compound & symmetry & case & functional & remark & result & experiment \\
\hline
ordered Cs$_{0.5}$K$_{0.5}$SnBr$_{3}$ & P4/mmm, No. 123 & - & SevenNet-l3i5 (machine-learned potential) & - & G$_{H}$ 7.48 GPa; Young's modulus (Voigt–Reuss–Hill average) 19.88 GPa; C11 42.49 GPa; C12 8.02 GPa; C13 7.81 GPa; C33 42.31 GPa & - \\
ordered In$_{0.2}$Ga$_{0.8}$N & I$\bar{4}$m2, No. 119 & - & PET-OMAD-S+D3(BJ) (machine-learned potential) & - & G$_{H}$ 84.44 GPa; Young's modulus (Voigt–Reuss–Hill average) 218.4 GPa; C11 317.1 GPa; C12 66.84 GPa; C13 142.5 GPa; C33 245.9 GPa & - \\
ordered ZnS$_{0.4}$Se$_{0.4}$Te$_{0.2}$ & I$\bar{4}$m2, No. 119 & - & DFT (LDA) & - & G$_{H}$ 31.88 GPa; Young's modulus (Voigt–Reuss–Hill average) 83.48 GPa; C11 125.7 GPa; C12 36.01 GPa; C13 59.31 GPa & - \\
Mg-Bi compound Mg$_{3}$Bi$_{2}$ & P$\bar{3}$m1, No. 164 & in the Mg$_{3}$Sb$_{2}$ lattice & DFT (PBEsol) & doubtful & G$_{H}$ 20.16 GPa; Young's modulus (Voigt–Reuss–Hill average) 53.62 GPa; C11 78.64 GPa; C12 46.94 GPa; C13 33.23 GPa; C33 88.80 GPa & unstrained Mg3Bi2 (P-3m1): shear modulus = 13.4 GPa (resonant ultrasound spectroscopy), Young's modulus = 36 GPa (by resonant ultrasound spectroscopy) \\
MoSSe & P$\bar{3}$m1, No. 164 & - & GFN1-xTB (tight binding) & doubtful: it relaxed to a cell whose proportions differ from the given one's by over 8% & G$_{H}$ 22.35 GPa; Young's modulus (Voigt–Reuss–Hill average) 57.95 GPa; C11 135.7 GPa; C12 35.85 GPa; C13 10.24 GPa & - \\
tungsten molybdenum palladium silicide (W$_{2}$MoPd$_{3}$Si$_{3}$) & I4mm, No. 107 & - & PET-MAD-S 1.6 (machine-learned potential) & doubtful: it relaxed to a cell whose proportions differ from the given one's by over 8% & G$_{H}$ 72.58 GPa; Young's modulus (Voigt–Reuss–Hill average) 195.7 GPa; C11 261.6 GPa; C12 199.6 GPa; C13 187.2 GPa; C33 258.8 GPa & - \\
Al2PAs & P3m1 & - & PET-MAD-S 1.6 (machine-learned potential) & - & G$_{H}$ 43.95 GPa; Young's modulus (Voigt–Reuss–Hill average) 110.2 GPa; C11 139.5 GPa; C12 50.34 GPa; C13 32.28 GPa; C33 160.8 GPa & - \\
ordered Hf$_{0.5}$Zr$_{0.5}$H$_{2}$ & Fd$\bar{3}$m, No. 227 & - & PET-MAD-S 1.6 (machine-learned potential) & - & G$_{H}$ 25.46 GPa; Young's modulus (Voigt–Reuss–Hill average) 70.66 GPa; highest zone-center phonon frequency of the computed cell 1313 1/cm; configurational energy (R$\bar{3}$m ordering taken as zero) -0.132 meV atom⁻¹; ν (Hill average) 0.387 & - \\
Ga3AlSb4 & P3m1 & - & PET-OMAD-S+D3(BJ) (machine-learned potential) & - & G$_{H}$ 26.66 GPa; Young's modulus (Voigt–Reuss–Hill average) 68.63 GPa; C11 92.12 GPa; C12 40.36 GPa; C13 27.90 GPa; C33 106.8 GPa & - \\
ordered CdGa$_{1.5}$Al$_{1.5}$ & P$\bar{4}$m2, No. 115 & - & PET-MAD-S 1.6 (machine-learned potential) & - & G$_{H}$ 12.83 GPa; Young's modulus (Voigt–Reuss–Hill average) 36.19 GPa; C11 94.76 GPa; C12 52.28 GPa; C13 53.76 GPa; C33 96.28 GPa & - \\
ordered Si$_{0.5}$Ge$_{0.5}$ & Pmma, No. 51 & - & DFT (PBE) & - & G$_{H}$ 55.22 GPa; Young's modulus (Voigt–Reuss–Hill average) 132.9 GPa & - \\
La-Ag-In compound La$_{6}$AgIn & P$\bar{6}$m2, No. 187 & - & DFT (PBEsol) & - & G$_{H}$ 13.34 GPa; Young's modulus (Voigt–Reuss–Hill average) 36.21 GPa; C11 64.63 GPa; C12 34.97 GPa; C13 27.05 GPa; C33 71.78 GPa & - \\
Cu2ScGaO4 & P-3m1 & - & SevenNet-l3i5 (machine-learned potential) & - & G$_{H}$ 47.20 GPa; Young's modulus (Voigt–Reuss–Hill average) 127.8 GPa; C11 191.4 GPa; C12 82.45 GPa; C13 106.7 GPa; C33 432.2 GPa & - \\
zirconium tin chloride (ZrSnCl$_{8}$) & P2, No. 3 & - & PET-OMAD-S+D3(BJ) (machine-learned potential) & - & G$_{H}$ 7.83 GPa; Young's modulus (Voigt–Reuss–Hill average) 19.61 GPa; ν (Hill average) 0.252 & - \\
Sn3N4 & P31c & - & PET-MAD-S 1.6+D3(BJ) (machine-learned potential) & - & G$_{H}$ 45.99 GPa; Young's modulus (Voigt–Reuss–Hill average) 122.2 GPa; C11 184.5 GPa; C12 90.33 GPa; C13 83.00 GPa; C33 185.8 GPa & Sn3N4 (γ, spinel, Fd-3m): shear modulus = 64 GPa (nanoindentation) \\
thallium arsenide (Tl$_{4}$As$_{3}$) & R$\bar{3}$m, No. 166 & - & PET-OMat-S (machine-learned potential) & - & G$_{H}$ 8.50 GPa; Young's modulus (Voigt–Reuss–Hill average) 23.35 GPa; C11 43.71 GPa; C12 21.66 GPa; C13 25.46 GPa; C33 44.55 GPa & - \\
elpasolite Rb$_{2}$NaCrF$_{6}$ & - & - & SevenNet-l3i5 (machine-learned potential) & - & G$_{H}$ 21.92 GPa; Young's modulus (Voigt–Reuss–Hill average) 55.10 GPa; C11 67.98 GPa; C12 22.66 GPa; C44 21.44 GPa & - \\
In$_{4}$As$_{3}$N & P$\bar{4}$3m, No. 215 & - & DFT (PBEsol) & doubtful: differences from other cells or methods may come from unequal k-meshes, smearings or other settings & G$_{H}$ 25.30 GPa; Young's modulus (Voigt–Reuss–Hill average) 67.46 GPa; C11 91.63 GPa; C12 55.32 GPa; C44 31.60 GPa; ν (Hill average) 0.333 & - \\
cesium lithium iron fluoride (Cs$_{2}$LiFeF$_{6}$) & P$\bar{3}$m1, No. 164 & - & PBE+U & - & G$_{H}$ 9.76 GPa; Young's modulus (Voigt–Reuss–Hill average) 26.04 GPa; C11 45.32 GPa; C12 20.21 GPa; C13 7.61 GPa; C33 75.50 GPa & - \\
B3 ZrC & - & - & DFT (r2SCAN) & - & G$_{H}$ 41.17 GPa; Young's modulus (Voigt–Reuss–Hill average) 113.3 GPa; relative energy (rocksalt phase = 0) 606.7 meV atom⁻¹ & ZrC (Fm-3m): shear modulus = 166 GPa (isotropic average), Young's modulus = 400 GPa (298 K) \\
Al2AsSb & P-4m2 & - & MACE-MPA-0 (machine-learned potential) & - & G$_{H}$ 28.29 GPa; Young's modulus (Voigt–Reuss–Hill average) 73.39 GPa; C11 102.1 GPa; C12 27.52 GPa; C13 48.89 GPa; C33 88.20 GPa & - \\
face-centered cubic Rh & - & - & CHGNet 0.3.0 (machine-learned potential) & - & G$_{H}$ 55.89 GPa; Young's modulus (Voigt–Reuss–Hill average) 154.9 GPa; C11 272.8 GPa; C12 203.5 GPa; C44 77.03 GPa; ν (Hill average) 0.386 & shear modulus = 150 GPa (fcc, 293 K), Young's modulus = 379 GPa (fcc, 293 K), C11 = 413 GPa (single crystal), C12 = 194 GPa (fcc, 300 K), C44 = 184.1 GPa (single crystal, 300 K), Poisson's ratio = 0.26 (fcc) \\
bismuth niobium oxide (BiNbO$_{4}$) & Cmmm, No. 65 & - & MACE-MPA-0 (machine-learned potential) & - & G$_{H}$ 57.59 GPa; Young's modulus (Voigt–Reuss–Hill average) 154.1 GPa; ν (Hill average) 0.338; aggregate compressional wave velocity V$_{P}$ 5.841 km/s; transverse wave speed c$_{T}$ in a polycrystalline solid 2.892 km/s; Debye temperature from elastic constants 394.4 K & - \\
wurtzite CdTe & - & - & DFT (PBEsol) & - & G$_{H}$ 13.59 GPa; Young's modulus (Voigt–Reuss–Hill average) 36.75 GPa; C11 60.35 GPa; C12 34.18 GPa; C13 28.02 GPa & CdTe (F-43m): shear modulus = 14.2 GPa, Young's modulus = 38 GPa (polycrystal, 298 K) \\
calcium silver arsenide (CaAgAs) & P6$_{3}$/mmc, No. 194 & in the SrAgAs lattice & PBE+D3(BJ) & - & G$_{H}$ 21.66 GPa; Young's modulus (Voigt–Reuss–Hill average) 54.55 GPa; C11 97.44 GPa; C12 51.94 GPa; C13 7.14 GPa; C33 50.63 GPa & - \\
Fe3Co2Ni & P4/mmm & - & MEAM (force field) & - & G$_{H}$ 65.73 GPa; Young's modulus (Voigt–Reuss–Hill average) 177.8 GPa; C11 228.4 GPa; C12 187.7 GPa; C13 189.7 GPa; C33 222.0 GPa & - \\
CaLi₂RbSe₄ & I4mm & - & PET-OMat-S (machine-learned potential) & - & G$_{H}$ 15.52 GPa; Young's modulus (Voigt–Reuss–Hill average) 40.21 GPa; C11 69.21 GPa; C12 29.37 GPa; C13 15.43 GPa; C33 46.59 GPa & - \\
zincblende MgSe & - & in the AgSe lattice & DFT (PBEsol) & - & G$_{H}$ 13.43 GPa; Young's modulus (Voigt–Reuss–Hill average) 37.41 GPa; C11 67.47 GPa; C12 53.80 GPa; C44 21.04 GPa & - \\
lead germanide (PbGe$_{3}$) & P$\bar{6}$m2, No. 187 & - & PET-OMat-S (machine-learned potential) & - & G$_{H}$ 21.23 GPa; Young's modulus (Voigt–Reuss–Hill average) 54.99 GPa; C11 75.22 GPa; C12 29.41 GPa; C13 28.05 GPa; C33 80.85 GPa & - \\
Co-Cu compound CoCu & R$\bar{3}$m, No. 166 & - & SevenNet-l3i5 (machine-learned potential) & - & G$_{H}$ 69.98 GPa; Young's modulus (Voigt–Reuss–Hill average) 188.1 GPa; relative energy E$_{rel}$ (reference: Cm structure) 46.79 meV atom⁻¹; ν (Hill average) 0.344; aggregate compressional wave velocity V$_{P}$ 5.763 km/s; transverse wave speed c$_{T}$ in a polycrystalline solid 2.809 km/s & - \\
ordered Hg$_{0.25}$Cd$_{0.75}$S$_{0.5}$Se$_{0.5}$ & P3m1, No. 156 & - & DFT (PBEsol) & - & G$_{H}$ 15.91 GPa; Young's modulus (Voigt–Reuss–Hill average) 43.61 GPa; C11 79.19 GPa; C12 48.21 GPa; C13 40.47 GPa & - \\
Nb4AsP3 & P1 & - & PET-MAD-S 1.6 (machine-learned potential) & - & G$_{H}$ 96.55 GPa; Young's modulus (Voigt–Reuss–Hill average) 242.7 GPa; highest zone-center phonon frequency of the computed cell 384.3 1/cm; configurational energy (C2 ordering taken as zero) -3.537 meV atom⁻¹ & - \\